Experimentally, CaSe (Fm-3m) at ambient pressure has a bulk modulus of 51 GPa. With DFT-LDA, we obtain for rocksalt calcium monoselenide (Fm-3m) (pressure: 4 GPa) a bulk elastic modulus of 73 GPa. When TiPtSn (F-43m) is measured, a = 6.16 Å (diffraction). Calculations on half-Heusler TiPtSn (F-43m) with GGA-PBEsol yield a ρ$_{calc}$ of 10.30 g/cm^3, an average nearest-neighbor distance of 2.665 Å, a length of lattice vector a of 6.155 Å and a mean distance d$_{avg}$ of the 4 nearest atoms from the Sn site of 2.665 Å. With GGA-PBEsol, we obtain for tetragonal PbTiO3 (P4mm) (at 5 GPa) a m$_{h}$* (harmonic average over directions) of 0.433 m_0. When AlN (wurtzite, P63mc) at ambient pressure is measured, the band gap is 6.2 eV (298 K). Calculations on wurtzite AlN (P63mc) (at 3 GPa) with GGA-PBEsol yield a calculated minimum vertical band gap of 4.232 eV. With GGA-PBEsol, we obtain for Heusler AlNi$_{2}$Zr a D(E) averaged from about 0.2 eV below to about 0.2 eV above E$_{F}$ of 0.799 states/eV per atom and an avg. Fermi velocity v$_{F}$ of 3.364 10⁵ m/s. With r2SCAN meta-GGA, we obtain for InAg$_{2}$ (R-3m) a ΔE$_{f}$ of 0.0 eV per atom. With r2SCAN meta-GGA, we obtain for BaLiAs (P-6m2) (pressure: 0.5 GPa) a calculated band-gap energy of 1.0 eV. Calculations on NbZr$_{2}$HfN$_{4}$ (P-6m2) with PET-MAD-S 1.6 (machine-learned potential) (remark: without LO-TO splitting) yield a highest phonon wavenumber at q = 0 (without LO–TO splitting) of 664 cm-1. Calculations on B1 common salt (pressure: 4 GPa) with SCAN yield a m$_{e}$* of 0.39 m_0. Calculations on fcc Ca (Fm-3m) (+1% biaxial strain in the (111) plane) with r2SCAN meta-GGA yield a D(E) averaged from about 0.2 eV below to about 0.2 eV above E$_{F}$ of 1.199 states/eV per atom, an avg. Fermi velocity v$_{F}$ of 4.699 10⁵ m/s, a Drude plasma energy ħω_p along the c axis of 4.794 eV, a mean ρ$_{0}$ × λ over crystal directions of 12.61 10⁻¹⁶ Ω m², a ρ$_{0λ}$ within the basal plane of 12.95 10⁻¹⁶ Ω m² and a ρλ product along [001] of 11.97 10⁻¹⁶ Ω m². With GGA-PBEsol, we obtain for red copper oxide (Cu$_{2}$O) (Pn-3m) (uniaxial ε_[001] = +1.5%, ε$_{⊥}$ = 0) an average nearest-neighbor distance of 1.842 Å, a minimum first-shell distance around O of 1.842 Å and a maximum distance from O to its first-shell neighbors of 1.842 Å. With PBE0@PBE, we obtain for CdMgS$_{2}$ (P3m1) a calculated band-gap energy of 3.7 eV. Calculations on Ta3HfC4 (Pm-3m) (on the lattice of Ta3TiC4) with GGA-PBE yield a calculated band-gap energy of 0.0 eV. With GGA-PBEsol, we obtain for NaCl-type potassium hydride a Hill-averaged shear modulus G$_{H}$ of 11.41 GPa, a VRH Young's modulus of 27.41 GPa, an elastic constant C$_{11}$ of 33.63 GPa, an elastic constant C$_{12}$ of 6.12 GPa and an elastic constant C$_{44}$ of 10.06 GPa. Calculations on Al$_{2}$AsN (P-4m2) with LAK (remark: doubtful: it includes the strain energy of another functional's geometry) yield a ΔE$_{mix}$ vs. F-43m AlAs and F-43m AlN of 452.4 meV/atom. With r2SCAN meta-GGA, we obtain for Cu$_{3}$Pt (Pm-3m) (uniaxial ε_[001] = +2.4%, ε$_{⊥}$ = 0) a D(E) averaged from about 0.2 eV below to about 0.2 eV above E$_{F}$ of 0.401 states/eV per atom, an avg. Fermi velocity v$_{F}$ of 5.663 10⁵ m/s, an isotropically averaged Drude plasma energy of 6.720 eV, a bare in-plane plasma frequency ω$_{p}$,ab of 6.749 eV, a Drude plasma energy ħω_p along the c axis of 6.662 eV and a mean ρ$_{0}$ × λ over crystal directions of 8.999 10⁻¹⁶ Ω m². Calculations on Zn$_{3}$Mo (P6$_{3}$/mmc) with GGA-PBEsol yield a ρ(300 K) of 17 uOhm cm. In experiments on Rh (Fm-3m) at ambient pressure, the volume is 13.75 Å³/atom (diffraction). Calculations on fcc elemental rhodium (pressure: 20 GPa) with MEAM (force field) yield a V/N of 13 Å3/atom. When Ba (bcc, Im-3m) is measured, the shear modulus is 4.9 GPa and the Young's modulus is 12.7 GPa. With GGA-PBE, we obtain for Ba (Fm-3m) a D(E) averaged from about 0.2 eV below to about 0.2 eV above E$_{F}$ of 1.731 states/eV per atom, an avg. Fermi velocity v$_{F}$ of 2.899 10⁵ m/s, a Hill-averaged shear modulus G$_{H}$ of 4.04 GPa, a VRH Young's modulus of 10.41 GPa, an elastic constant C$_{11}$ of 9.32 GPa and an elastic constant C$_{12}$ of 7.61 GPa. With GGA-PBE, we obtain for GaYScN$_{3}$ (P3m1) a calculated minimum vertical band gap of 1.784 eV. When BP (F-43m) is measured, the band gap is 2.0 eV (zinc blende). With GGA-PBE, we obtain for zincblende boron monophosphide (F-43m) a calculated band-gap energy of 1.3 eV. With r2SCAN meta-GGA, we obtain for calcium carbodiimide (CaCN$_{2}$) (R-3m) (+1.6% biaxial strain parallel to (0001)) a m$_{h}$* (harmonic average over directions) of 0.885 m_0, a strain energy per atom of 2.158 meV/atom and a mean biaxial stress (tension positive) of 1.732 GPa. Calculations on W$_{2}$TaCu (P4mm) with GGA-PBEsol yield a bulk elastic modulus of 255 GPa. In experiments on KZnF3 (Pm-3m), the highest zone-centre phonon is 408 cm⁻¹ (at room temperature, by infrared reflectivity, on a single crystal). With GGA-PBEsol, we obtain for perovskite potassium zinc trifluoride (Pm-3m) (pressure: 12 GPa) (remark: without LO-TO splitting) a highest phonon wavenumber at q = 0 (without LO–TO splitting) of 552 cm-1.